Simulation summary

crystal, symmetry, system, method, remark, result, expt.
C15 ScIr₂, -, -, DFT-PBE, -, mean atomic volume 16.9 A^3/atom, volume 16.53 Å³/atom (diffraction)
ZrSiGe₂, "R3m, no. 160", -, DFT (LDA), -, E_f 0.28 eV atom⁻¹, -
NbSe2, -, "sheet, +0.5% biaxial strain in its plane", GFN1-xTB (tight binding), -, average DOS within approximately ±0.2 eV of the Fermi level 1.597 states/eV per atom; strain energy Es 0.359 meV/atom; mean normal membrane stress (tension positive) 0.285 N/m, -
wurtzite gallium arsenide, -, -1% equibiaxial strain in (101̄0), PBEsol+D3, without LO-TO splitting, top zone-centre optical mode 276 cm⁻¹, "GaAs (P63mc): highest zone-centre phonon 267 cm⁻¹ (nanostructure, Raman scattering at room temperature)"